Computed values

PBEsol run on Nb4 O1 P2 [P-6m2], 2 GPa finished: ΔV/V_0 = -0.972 %
PBEsol run on Bi1 Cl6 Li1 [R-3] finished: Voigt–Reuss–Hill shear modulus = 7.91 GPa, Young's modulus (Voigt–Reuss–Hill average) = 20.18 GPa, C11 = 22.04 GPa, C12 = 6.38 GPa, C13 = 12.62 GPa
r²SCAN run on Ba1 Ca1 O6 Ti2 [Pmm2], in the unit cell of BaPbTi2O6 finished: calculated band gap E_g = 2.4 eV
LDA run on Ru1 W1 [Cmmm], in the unit cell of WMo finished: average nearest-neighbor distance = 2.710 angstrom, average Ru-site bond length (8 nearest neighbors) = 2.711 angstrom
MACE-MPA-0 (machine-learned potential) run on hafnium titanate [C2/m] finished: atomic volume = 13 Å3/atom
PET-OMat-S (machine-learned potential) run on tetragonal thorium diarsenide finished: C44 = 24.34 GPa, ν_VRH = 0.319, v_L (polycrystal) = 4.000 km/s, transverse wave speed c_T in a polycrystalline solid = 2.062 km/s, Θ_D (elastic) = 237.4 K
vdW-DF-cx run on Al1 Ga5 N6 [P31m] (remark: doubtful: it includes the strain energy of another functional's geometry) finished: formation energy = -0.9 eV/atom
SevenNet-l3i5+D3(BJ) (machine-learned potential) run on Ga3 In1 S1 Se3 [P3m1], -2.4% equibiaxial strain in (0001) finished: atomic volume = 24 Å3/atom
LDA run on β-Si3N4 [P63/m] finished: calculated lowest direct band-gap energy E_dir = 4.311 eV [experiment: Si3N4 (Fd-3m): band gap = 4.85 eV (powder, soft X-ray emission and absorption)]
WC run on Si4 Ti1 W2 Zr1 [Pm] (remark: doubtful: it includes the strain energy of another functional's geometry) finished: formation energy = -0.4 eV/atom
r²SCAN0 run on Al3 Ga2 N6 Y1 [P3m1] finished: calculated band gap E_g = 2.6 eV
PBE run on mercury(II) oxide [P63mc] finished: calculated band gap E_g = 0.0 eV [experiment: HgO (Pnma): band gap = 2.2 eV (at an unstated temperature)]
revPBE run on Ni4GeSi3 [R3] finished: electronic density of states near the Fermi level (within about 0.2 eV) = 0.384 states/eV per atom
SevenNet-l3i5 (machine-learned potential) run on Ge1 O6 Zr2 [I4/mmm] finished: formation energy = -2.5 eV/atom
rev-vdW-DF2 run on Al3 B5 N8 [Pmm2] finished: formation energy = -1.0 eV/atom
PBEsol run on CuPt-ordered InGaP2 [R3m], +1.5% axial strain in the [0001] direction finished: mean strain normal to the load axis = -0.323 %
PBE+U run on Pb2FeMoO6 [C2/m] finished: lattice parameter a = 9.759 angstrom, b lattice parameter = 5.732 angstrom, c = 5.781 angstrom, angle β between the conventional lattice vectors a and c = 126.3 degrees
r²SCAN+D3(BJ) run on NbMoSe4 [Cm], -1.5% uniaxial strain along [100] finished: atomic volume = 21 Å3/atom
MACE-MPA-0 (machine-learned potential) run on titanium orthosilicate [P-421m] finished: C44 = 158.9 GPa, ν_VRH = 0.247, v_L (polycrystal) = 10.36 km/s, transverse wave speed c_T in a polycrystalline solid = 6.008 km/s, Θ_D (elastic) = 946.9 K
r²SCAN+D3(BJ) run on hawleyite (cadmium sulphide), 6 GPa finished: atomic volume = 23 Å3/atom [experiment: CdS (F-43m) at ambient pressure: volume = 24.81 Å³/atom (diffraction)]
SevenNet-0 (machine-learned potential) run on sodium hydride [Fm-3m] finished: atomic volume = 14 Å3/atom [experiment: volume = 14.53 Å³/atom (diffraction)]
PET-OMat-S (machine-learned potential) run on Ge1 Li2 O6 Te1 [R3] finished: atomic volume = 10 Å3/atom
WC run on In1 S6 Sb3, ultrathin sheet (remark: doubtful) finished: ionization energy = 5.6 eV
GW (G0W0 from PBE) run on tetragonal hafnia, shear strain of +1.5% between the [001] and [100] directions finished: calculated band gap E_g = 6.3 eV [experiment: unstrained HfO2 (phase not stated): band gap = 5.65 eV (indirect)]